Calculated properties

SrCaZrTiO6 (F-43m, No. 216); DFT-r2SCAN; calculated electronic band gap 2.87 eV
tausonite (SrTiO3); r2SCAN0; calculated electronic band gap 4.38 eV; vs observed: band gap = 3.2 eV (298 K)
W3Ti4MoSi8 (Pm, No. 6), +1.6% biaxial strain in the (010) plane; rev-vdW-DF2; calculated electronic band gap 0.00 eV
HfSnO4 (Cmmm, No. 65); GW (G0W0@PBE); calculated electronic band gap 3.69 eV
TlF, sheet; vdW-DF-cx; calculated electronic band gap 3.69 eV
Mg3SSeTe (P3m1, No. 156), -0.5% uniaxial strain along [11-20]; DFT-PBE; calculated electronic band gap 1.40 eV
Pd3AuSn2 (P-3m1, No. 164); DFT-PBE; calculated electronic band gap 0.00 eV
NaSbSSe (R3m, No. 160); GW (G0W0@PBE); calculated electronic band gap 1.37 eV
BaTiS3 (P6_3/mmc, No. 194); DFT-PBEsol; calculated electronic band gap 0.00 eV; vs observed: band gap = 0.27 eV (lowest infrared absorption edge)
MgNi2Zn (Fm-3m, No. 225), on the lattice of MgNi2Sn; WC; calculated electronic band gap 0.00 eV
1T-HfSe2 (P-3m1, No. 164), -0.75% biaxial strain in the (0001) plane; GW (G0W0@LDA); calculated electronic band gap 0.63 eV; vs observed: unstrained HfSe2 (CdI2 type, P-3m1): band gap = 1.13 eV (indirect, optical absorption)
InAlO3 (R-3c, No. 167); HSE06@PBE; calculated electronic band gap 3.47 eV
h-BN (P6_3/mmc, No. 194); GW (G0W0@PBE); calculated electronic band gap 5.08 eV; vs observed: band gap = 6.0 eV (hexagonal)
NbSi6C5Ge2 (R3m, No. 160); DFT-PBEsol; calculated electronic band gap 0.00 eV
Ba3Zr2SnO9 (P4/mmm, No. 123), at 3 GPa; SCAN; calculated electronic band gap 3.51 eV
BaSrTi2O6 (P4mm, No. 99); GW (G0W0@PBE); calculated electronic band gap 3.35 eV; vs observed: Ba0.5Sr0.5TiO3 (alloy, Pm-3m): optical gap = 3.96 eV (film)
WZ InP; GLLB-SC; calculated electronic band gap 1.45 eV; vs observed: InP (P63mc): band gap = 1.42 eV (nanostructure, 300 K, photoluminescence)
Hf4SO7 (P1, No. 1), -2% uniaxial strain along [010]; HSE06@PBE; calculated electronic band gap 4.75 eV
orthorhombic CsPbBr3; PBE0@PBE; calculated electronic band gap 4.38 eV
K2WOF4 (Cmcm, No. 63); optB88-vdW; calculated electronic band gap 0.55 eV
Ga5P3As2 (Imm2, No. 44); DFT-r2SCAN; calculated electronic band gap 1.64 eV; vs observed: GaAs0.4P0.6 (alloy, F-43m): band gap = 2.1 eV (300 K)
baddeleyite-type HfO2, +1.5% biaxial strain in the (001) plane, other dimensions held; HSE06@PBE; calculated electronic band gap 5.86 eV; vs observed: unstrained HfO2 (monoclinic, P21/c): band gap = 5.7 eV
Zn2SSe (P3m1, No. 156), at 3 GPa; PBE+D3(BJ); calculated electronic band gap 1.47 eV
Li2TaSbO6 (R3); GW (G0W0@PBE); calculated electronic band gap 4.92 eV
PbBi2ZrO6 (R32, No. 155); DFT-PBEsol; calculated electronic band gap 1.02 eV
Ta2Nb3N5 (P-6m2, No. 187), -0.8% biaxial strain in the (0001) plane; DFT-PBEsol; calculated electronic band gap 0.00 eV
PtPdGeSi (Pm, No. 6), +3% biaxial strain in the (010) plane, other dimensions held; vdW-DF-cx; calculated electronic band gap 0.00 eV
ReRu3 (P6_3/mmc, No. 194), +2.25% biaxial strain in the (10-10) plane; revPBE; calculated electronic band gap 0.00 eV
Sn4Se3Te (Pm, No. 6); rev-vdW-DF2; calculated electronic band gap 0.44 eV
Ge3Si (P-6m2, No. 187), +2% uniaxial strain along [0001]; DFT-HSE06; calculated electronic band gap 0.61 eV
PbSnO3 (P4mm, No. 99); DFT-PBEsol (remark: doubtful); calculated electronic band gap 1.29 eV; vs observed: PbSnO3 (Fd-3m): band gap = 2.8 eV (powder, UV-vis diffuse reflectance)
galena (PbS), at 3 GPa; DFT-r2SCAN; calculated electronic band gap 0.52 eV; vs observed: PbS (Fm-3m) at ambient pressure: band gap = 0.4 eV (bulk)